With HISS, we obtain for a slab model of the (11-20) surface of In4NP3 (about 10 Å thick, with Sb for the outermost P) an electron affinity of 3.98 eV.
Calculations on the (001) surface of CsO3 [P21/c] (7.7 Å film) with DFT-PBEsol yield an electron affinity of 3.30 eV.
With DFT-HSE06, we obtain for a (110)-oriented surface of tetragonal FrInO2 [I-42d] (15.7 Å film) an electron affinity of 2.47 eV.
Calculations on a sheet of CuTeSeCl [P21/c] (3 layers) with r²SCAN+D3(BJ) yield an electron affinity of 4.42 eV.
With HSE12s, we obtain for a (10-11)-oriented surface of lonsdaleite silicon (13.2 Å film, hydrogen-capped) an electron affinity of 3.61 eV.
Calculations on an atomically thin sheet of SnZnSSe with HISS (remark: doubtful) yield an electron affinity of 3.71 eV.
With MGGAC, we obtain for a (100)-oriented surface of orthorhombic Ra2PdO3 [Immm] (7.9 Å film) an electron affinity of 1.64 eV.
Calculations on the (010) surface of In2B2PAs3 [Cm] (9.3 Å film) with SCAN+rVV10 yield an electron affinity of 4.02 eV.
Calculations on a (100)-oriented surface of tetragonal tin monosulfide [I4/m] (5.5 Å film) with DFT-HSE06 yield an electron affinity of 3.51 eV. In experiments on SnS (orthorhombic (GeS-type, Pnma)), the electron affinity is 3.78 eV ((100) face, photoemission plus optical absorption).
Calculations on the (001) surface of ScBiO3 [Pnma] (11.1 Å film) with DFT-r2SCAN yield an electron affinity of 2.56 eV.
With DFT-PBEsol, we obtain for a (010)-oriented surface of monoclinic SrW2O6 [C2/m] (13.2 Å film) an electron affinity of 4.60 eV.
With HSE12s, we obtain for a (100)-oriented surface of orthorhombic In3Al2N2P3 [Imm2] (7.5 Å film) an electron affinity of 4.08 eV.
With DFT-HSE06, we obtain for a (110)-oriented surface of monoclinic BaSrCrO4 [P2_1/m] (8.0 Å film) an electron affinity of 1.19 eV.
Calculations on the (010) surface of Cu2HgSiS3Se [Cm] (11.6 Å film) with DFT-r2SCAN yield an electron affinity of 4.74 eV.
Calculations on a (110)-oriented surface of wurtzite-derived Mg2SbN3 (10.2 Å film) with HISS+SOC yield an electron affinity of 3.61 eV.
With r²SCAN+rVV10, we obtain for an atomically thin sheet of monoclinic TaGaOCl4 [C2] (3 layers) an electron affinity of 5.13 eV.